Computed values

Task: estimate the PBE+D3(BJ) result for tetragonal BiOCl (P4/nmm) (uniaxial [001] strain of -2%).
Answer: strain energy per atom 1.241 meV/atom and uniaxial tensile stress (negative in compression) -0.921 GPa

Q: What does DFT (PBE) give for cubic TiBrCl (F4̄3m)?
A: The ρ_calc is 4.001 g cm⁻³ and the average nearest-neighbour interatomic distance is 2.802 Å.

Task: estimate the rev-vdW-DF2 result for MgCdO2 (P4/mmm).
Answer: ρ_calc 5.685 g cm⁻³, average nearest-neighbour interatomic distance 2.116 Å, unit-cell edge length a 3.958 Å, cell length c 3.146 Å and average Cd-site bond length (4 nearest neighbors) 2.528 Å

Task: estimate the LDA+SOC result for trigonal PtTe₂ (P3̄m1) (+3% [0001] uniaxial strain, lateral dimensions fixed).
Answer: calculated band gap 0.00 eV
Experimentally, PtTe2 (layered 1T, P-3m1) has a band gap of 0.5 eV (monolayer, scanning tunneling spectroscopy).

Task: estimate the DFT (PBE) result for orthorhombic W₃Mo₂ (Fmmm) (ε_biax = -1.2% in the (100) plane).
Answer: electronic DOS in a window of about ±0.2 eV centered on the Fermi energy 0.506 states/eV per atom, strain energy per atom 8.605 meV/atom and average in-plane stress (tensile positive) -7.014 GPa

Q: What does PBE+D3(BJ) give for CuAu-ordered InGaSb₂ (P4̄m2) (ε_biax = +0.5% in the (001) plane) (remark: without LO-TO splitting)?
A: The highest optical phonon frequency at Γ is 198 1/cm.

Q: What does r²SCAN+rVV10 give for monoclinic ZnCdIn₄Se₈ (C2)?
A: The hole effective mass (harmonic mean over directions) is 0.329 m_e.

Task: estimate the MACE-MPA-0 (machine-learned potential) result for tetragonal Ga₂PSb (P4̄m2) (keeping the In₂PSb lattice).
Answer: elastic constant C44 28.30 GPa, Hill-averaged Poisson ratio 0.017, aggregate compressional wave velocity VP 3.478 km/s, transverse acoustic velocity vT in polycrystalline form 2.438 km/s and Debye temperature from elastic constants 250.3 K

Q: What does BLYP give for a sheet of In2SeS (-1.2% biaxial strain in its plane) (remark: doubtful)?
A: The ionization potential is 6.02 eV.

Task: estimate the DFT (PBEsol) result for trigonal Cs₂CuScCl₆ (P3̄m1) (ε_biax = -1.5% in the (112̄0) plane).
Answer: effective mass of electrons 1.42 m_e

Q: What does DFT (PBEsol) give for Cr2WMoN4 (Pmm2)?
A: The electronic DOS in a window of about ±0.2 eV centered on the Fermi energy is 0.632 states/eV per atom, the spin polarization near the Fermi level is 11.91 % and the maximum local spin moment is 0.940 Bohr magnetons.

Q: What does DFT-LDA give for hexagonal GdCl₃ (P6₃/m) (uniaxial [0001] strain of +2%)?
A: The calculated band gap is 1.99 eV.

Task: estimate the r2SCAN meta-GGA result for cotunnite-type BaI₂.
Answer: lowest zone-center optical phonon frequency (negative if imaginary) 24.30 1/cm

Q: What does DFT-LDA give for Ni2AgSn (Fm-3m) (-3% uniaxial strain along [111])?
A: The electronic DOS in a window of about ±0.2 eV centered on the Fermi energy is 0.532 states/eV per atom, the mean Fermi speed is 6.441 10⁵ m/s, the strain energy per atom is 9.738 meV/atom and the uniaxial tensile stress (negative in compression) is -8.090 GPa.

Q: What does DFT (PBEsol) give for orthorhombic SiGe (Pmma)?
A: The maximum first-shell bond length around silicon is 2.407 Å.

Q: What does DFT (PBEsol) give for hexagonal PdNi₂ (P6₃/mmc) (external pressure of 2.5 GPa)?
A: The calculated band gap is 0.00 eV.

Task: estimate the PBE+U result for rhombohedral Na₄CrNi₃O₈ (R3̄m).
Answer: E_form -1.56 eV atom⁻¹

Task: estimate the PET-OMat-S (machine-learned potential) result for NiCu4 (R-3m) (+1.2% uniaxial strain along [0001]).
Answer: strain energy per atom 1.125 meV/atom and uniaxial tensile stress (negative in compression) 2.609 GPa

Q: What does DFT (PBE) give for AgLiTaNbO6 (R3) (+2% uniaxial strain along [0001], other dimensions held) (remark: doubtful)?
A: The effective mass of electrons is 1.46 m_e.

Q: What does MEAM (force field) give for tetragonal MnCo₃ (P4/mmm)?
A: The incompressibility is 187 GPa.

Q: What does PBE+U give for orthorhombic Na₂ScNiF₇ (Imma)?
A: The volume per atom is 13.6 A^3/atom.

Task: estimate the DFT (PBEsol) result for CdMnSe2 (Cm) (+0.8% biaxial strain in the (010) plane).
Answer: hole effective mass (harmonic mean over directions) 0.966 m_e, maximum local spin moment 4.149 Bohr magnetons, strain energy per atom 0.628 meV/atom and average in-plane stress (tensile positive) 0.520 GPa

Task: estimate the DFT (PBEsol) result for rhombohedral MgCaO₂ (R3̄m) (ε_biax = -2% in the (112̄0) plane).
Answer: volume per atom 11.1 A^3/atom

Q: What does DFT (PBE) give for orthorhombic Hf₃CN₂ (Fmmm)?
A: The volume per atom is 12.0 A^3/atom.